Calculations on WTiSi2 [Pmm2, orthorhombic] ((001) biaxial strain, ε = +1%) with PBEsol yield an atomic volume of 15 Å^3/atom.

Calculations on marcasite-type RuP2 ((100) biaxial strain, ε = -3%) with PBEsol yield an atomic volume of 14 Å^3/atom. Experiment gives unstrained RuP2 (Pnnm) a volume of 14.42 Å³/atom (diffraction).

With PET-OMAD-S (machine-learned potential), we obtain for Ga3AlN4 [P3m1, trigonal] (under uniaxial strain of -1.6% in the [0001] direction) an atomic volume of 11 Å^3/atom.

Calculations on YCu [Pm-3m] with PBE yield an atomic volume of 21 Å^3/atom.